Simulation summary

Task: estimate the r²SCAN result for cubic LiLu2S4 (Fd-3m, #227).
Answer: average volume per atom 23 Å³ per atom

Q: What does HSE give for ZnThTeO6 (P312)?
A: The average volume per atom is 13 Å³ per atom.

Q: What does GGA-PBEsol give for orthorhombic ordered Zr0.25Ti0.75H (Cmmm, #65)?
A: The average volume per atom is 10 Å³ per atom.

Q: What does GGA-PBEsol give for tetragonal Hf3Ir (I-42m, #121)?
A: The average volume per atom is 20 Å³ per atom.

Task: estimate the HSE result for Ca3PbS4 (Pmmm).
Answer: average volume per atom 24 Å³ per atom

Q: What does r²SCAN give for Cu2BeAl (Fm-3m)?
A: The average volume per atom is 11 Å³ per atom.

Q: What does r²SCAN give for rhombohedral TiNb2MoN4 (R3m, #160)?
A: The average volume per atom is 10 Å³ per atom.

Q: What does HSE give for ZnSnTeO6 (P312)?
A: The average volume per atom is 12 Å³ per atom.

Q: What does r²SCAN give for Rb3TaO4 (I-42m)?
A: The average volume per atom is 23 Å³ per atom.

Task: estimate the r²SCAN result for hexagonal Pt2ZrAl (P6_3/mmc, #194).
Answer: average volume per atom 17 Å³ per atom

Task: estimate the r²SCAN result for AuSnSb (P63/mmc).
Answer: average volume per atom 25 Å³ per atom

Q: What does r²SCAN+rVV10 give for orthorhombic Tl2Te3Br (Cmcm, #63)?
A: The average volume per atom is 34 Å³ per atom.

Q: What does r²SCAN give for rhombohedral Rh3In2Se2 (R-3m, #166)?
A: The average volume per atom is 19 Å³ per atom.

Task: estimate the r²SCAN+rVV10 result for rhombohedral Sr2PI (R-3m, #166).
Answer: average volume per atom 34 Å³ per atom

Task: estimate the r²SCAN+rVV10 result for monoclinic In3ICl2 (C2/m, #12).
Answer: average volume per atom 31 Å³ per atom

Q: What does r²SCAN+rVV10 give for tetragonal SrThSb (I4/mmm, #139)?
A: The average volume per atom is 33 Å³ per atom.

Task: estimate the GGA-PBEsol result for rhombohedral CaHf(BO3)2 (R-3, #148).
Answer: average volume per atom 11 Å³ per atom

Task: estimate the r²SCAN+rVV10 result for Li2TlSb (Fm-3m).
Answer: average volume per atom 21 Å³ per atom

Task: estimate the HSE result for tetragonal gallium orthophosphate (I-4, #82).
Answer: average volume per atom 15 Å³ per atom
As measured, GaPO4 (P3121) has a volume of 12.60 Å³/atom (173 K, diffraction).

Task: estimate the r²SCAN result for hexagonal BaNi2Ge (P6_3/mmc, #194).
Answer: average volume per atom 21 Å³ per atom

Task: estimate the r²SCAN+rVV10 result for hexagonal lanthanum monochloride (P6_3/mmc, #194).
Answer: average volume per atom 25 Å³ per atom

Task: estimate the r²SCAN result for tetragonal ZrO(C4O4) (P4/m, #83).
Answer: average volume per atom 15 Å³ per atom

Q: What does r²SCAN give for Y5Ru2Ge (I4/mcm)?
A: The average volume per atom is 24 Å³ per atom.

Task: estimate the r²SCAN+rVV10 result for monoclinic potassium azide (C2/m, #12).
Answer: average volume per atom 16 Å³ per atom
Experiment gives KN3 (I4/mcm) a volume of 16.62 Å³/atom (diffraction).

Task: estimate the r²SCAN+rVV10 result for NiP8 (C2/m).
Answer: average volume per atom 18 Å³ per atom

Task: estimate the r²SCAN+rVV10 result for trigonal NiAlSi2 (P3m1, #156).
Answer: average volume per atom 15 Å³ per atom

Q: What does HSE give for rhombohedral RaBaS2 (R-3m, #166)?
A: The average volume per atom is 34 Å³ per atom.

Task: estimate the r²SCAN+rVV10 result for AgNO3 (Pbca).
Answer: average volume per atom 12 Å³ per atom
In the lab, it shows a volume of 12.97 Å³/atom (diffraction).

Task: estimate the HSE result for orthorhombic SrCaHg (Pnma, #62).
Answer: average volume per atom 36 Å³ per atom

Q: What does r²SCAN+rVV10 give for hexagonal Sr2Cd2I (P6_3/mmc, #194)?
A: The average volume per atom is 36 Å³ per atom.

Task: estimate the r²SCAN result for tetragonal CaYbF4 (P4/nmm, #129).
Answer: average volume per atom 14 Å³ per atom

Task: estimate the rev-vdW-DF2 result for monoclinic AsSCl (P2_1/c, #14).
Answer: average volume per atom 24 Å³ per atom